Simulation summary

## cubic ZrIrBi (F-43m)
DFT-HSE06 results
calculated VBM–CBM gap: 0.98 eV

## triclinic K4PbO4 (P-1)
DFT-HSE06 results
calculated VBM–CBM gap: 3.23 eV

## CaPd3V4O12 (Im-3)
DFT-r2SCAN results
net magnetization: 0.20 μ_B/atom

## HgSiO2 (P6/mmm)
DFT-r2SCAN results
net magnetization: 0.00 μ_B/atom

## Rb3YBr6 (R3)
r²SCAN0 results
calculated smallest direct band-gap energy E_g,dir: 6.79 eV
volumetric mass density: 3.31 g/cm^3

## monoclinic Li2NiFe2O5 (C2/m)
r²SCAN+U results
mean atomic volume: 9.1 Å3/atom

## cubic TaAuZn (F-43m)
DFT-r2SCAN results
Bader charge on Au: -1.77 e

## monoclinic Li3MnFe2F12 (P2_1/c)
r²SCAN+U results
volumetric mass density: 3.52 g/cm^3
ΔE vs. competing phases: 4 meV per atom

## orthorhombic TcMn6Ir6 (Cmcm)
DFT-r2SCAN results
maximum local magnetic moment: 3.74 Bohr magnetons
magnetic polarization J: 0.00 T
abs(P(E_F)): 0.0 %
energy gain of the FM state over the most stable alternative spin configuration: -135 meV per magnetic atom

## PbCu2SiS4 (P3121)
r²SCAN+rVV10 results
calculated VBM–CBM gap: 1.54 eV
experiment: PbCu2SiS4 (α, trigonal): band gap 1.69 eV

## rhombohedral Na3Li (R-3m)
DFT-r2SCAN results
E_f: 0.03 eV atom⁻¹

## Ca2HfSnO6 (P21/m)
DFT-PBE results
calculated smallest direct band-gap energy E_g,dir: 3.51 eV

## tetragonal spinel magnesium manganite
r²SCAN+U results
volumetric mass density: 4.30 g/cm^3

## trigonal KGaF3 (P-3m1)
r²SCAN+rVV10 results
volumetric mass density: 2.90 g/cm^3
ΔE vs. competing phases: 122 meV per atom
atomisation energy per atom: 4.06 eV atom⁻¹

## Li2Pt2S5 (C2/m)
r²SCAN+rVV10 results
Bader charge on S: -0.59 e

## monoclinic barium orthothiophosphate (Ba3P2S8) (C2/c)
r²SCAN+rVV10 results
volumetric mass density: 3.66 g/cm^3
ΔE vs. competing phases: -44 meV per atom
atomisation energy per atom: 4.47 eV atom⁻¹

## orthorhombic Zr2Pt2BeSi (Pmc2_1)
DFT-r2SCAN results
net magnetization: 0.00 μ_B/atom

## monoclinic BaZr2O5 (C2/m)
DFT-HSE06 results
calculated smallest direct band-gap energy E_g,dir: 5.00 eV

## rhombohedral TlVMo3S8 (R-3m)
DFT-r2SCAN results
volumetric mass density: 4.53 g/cm^3
ΔE vs. competing phases: -2 meV per atom
atomisation energy per atom: 4.61 eV atom⁻¹

## triclinic AsClF6 (P1)
r²SCAN+D4 results
volumetric mass density: 2.84 g/cm^3
ΔE vs. competing phases: 75 meV per atom

## K2InAlS4 (I-4)
DFT-HSE06 results
calculated smallest direct band-gap energy E_g,dir: 3.73 eV

## Na4Mn4P3N (Cmcm)
DFT-r2SCAN results
E_f: -0.60 eV atom⁻¹

## double perovskite LiLa2IrO6
DFT-r2SCAN results
mean atomic volume: 12.3 Å3/atom
experiment: volume 12.29 Å³/atom (diffraction)

## tetragonal LiCd2AlS4 (I-42m)
HSEsol results
calculated smallest direct band-gap energy E_g,dir: 3.37 eV
volumetric mass density: 3.66 g/cm^3

## CsCoWCl6 (P-6m2)
r²SCAN+U+rVV10 results
mean atomic volume: 29.8 Å3/atom

## MnRh2Be (P4/mmm)
DFT-PBE results
volumetric mass density: 9.26 g/cm^3
ΔE vs. competing phases: 12 meV per atom
atomisation energy per atom: 5.19 eV atom⁻¹
density of states at the Fermi level: 0.85 per eV per atom

## cubic Rb2LiCuCl6 (Fm-3m)
r²SCAN+rVV10 results
mean atomic volume: 23.3 Å3/atom

## SrNp3As3 (R3c)
DFT-PBE results
net magnetization: 2.00 μ_B/atom

## BaIr2Zn3 (P6/mmm)
DFT-r2SCAN results
calculated VBM–CBM gap: 0.00 eV

## BaYAlSe4 (P21)
r²SCAN+rVV10 results
net magnetization: 0.00 μ_B/atom

## tetragonal ThGeOTe2 (P4/nmm)
DFT-HSE06 results
calculated VBM–CBM gap: 0.00 eV

## vacancy-ordered double perovskite Cs2TeBr6 (Fm-3m)
an optimally tuned hybrid with spin-orbit coupling results
calculated VBM–CBM gap: 3.27 eV
experiment: optical gap 2.68 eV (powder, UV-visible absorption)